{"compound": "Co4NiIrCu2", "space_group": "P2/m", "method": "PBE", "N(E) within ~0.2 eV of EF [states/eV per atom]": 1.178, "spin polarisation in the vicinity of the Fermi level [%]": -59.19, "maximum local spin moment [Bohr magnetons]": 1.768}
{"compound": "Mn3SO6", "space_group": "R3", "method": "PBE", "CBM effective mass [m_0]": 0.38}
{"compound": "Sb", "space_group": "Pm-3m", "lab value": "volume = 31.55 Å³/atom (diffraction)", "method": "PBEsol+D3(BJ)", "average volume per atom [A^3/atom]": 27.5}
{"compound": "akimotoite (MgSiO3)", "method": "WC", "CBM effective mass [m_0]": 0.40}
{"compound": "Pt2GeSi", "space_group": "P2_1/m", "method": "RPBE", "calculated E_gap [eV]": 0.00}
{"compound": "ThSi2", "space_group": "Fm-3m", "lab value": "ThSi2 (Cc (tetragonal, α), I41/amd): formation enthalpy = -42 kcal/mol (298 K)", "method": "LDA", "formation energy per atom [eV per atom]": 0.21}
{"compound": "TiPtS4", "space_group": "P2/m", "method": "PBE+D3(BJ)", "remark": "doubtful: the gap is so narrow that the bands may be inverted", "CBM effective mass [m_0]": 0.38}
{"compound": "WMoC", "space_group": "R3m", "method": "PET-MAD-S 1.6 (machine-learned potential)", "remark": "without LO-TO splitting", "highest-frequency Γ mode without LO–TO splitting [cm-1]": 624}
{"compound": "Hf2ZrGeO8", "space_group": "P-4m2", "method": "MACE-MPA-0 (machine-learned potential)", "formation energy per atom [eV per atom]": -3.03}
{"compound": "Hg3Zn5S8", "space_group": "P3m1", "system": "+1% biaxial strain in the (0001) plane", "method": "HSE06@PBE", "calculated lowest direct band-gap energy E_dir [eV]": 1.440}
{"compound": "Cd6ZnSeTe6", "space_group": "Cm", "method": "r2SCAN", "unit-cell parameter a [angstrom]": 19.83, "b-axis lattice constant [angstrom]": 4.547, "length of lattice vector c [angstrom]": 11.16, "ρ_calc [g/cc]": 5.646, "average nearest-neighbor distance [angstrom]": 2.737, "∠(a, c) of the conventional cell [degrees]": 112.1}
{"compound": "HfMn6Sn6", "space_group": "P6/mmm", "system": "AFM, alternating (0001) planes", "method": "MS2", "remark": "doubtful: it includes the strain energy of another functional's geometry", "energy difference ΔE with respect to the ferromagnetically initialised state [meV per Mn atom]": 40.93}
{"compound": "KNi2In9", "space_group": "P6/mmm", "method": "PBEsol", "N(E) within ~0.4 eV of EF [states/eV per atom]": 0.345}
{"compound": "Ge3Sn3N8", "space_group": "R-3m", "method": "PBEsol", "unit-cell parameter a [angstrom]": 6.121, "length of lattice vector c [angstrom]": 14.97, "ρ_calc [g/cc]": 7.037, "average nearest-neighbor distance [angstrom]": 1.976, "min. N–1NN distance [angstrom]": 1.877, "distance from nitrogen to the furthest atom in its first coordination sphere [angstrom]": 2.161}
{"compound": "Ge3Sn", "space_group": "P-4m2", "system": "+2% biaxial strain in the (100) plane, other dimensions held", "method": "GFN1-xTB (tight binding)", "strain energy per atom [meV per atom]": 9.704, "average in-plane stress (tensile positive) [GPa]": 2.805}
{"compound": "Tl2Ga2S3Se", "space_group": "P3m1", "method": "PBE+D3(BJ)", "average volume per atom [A^3/atom]": 24.9}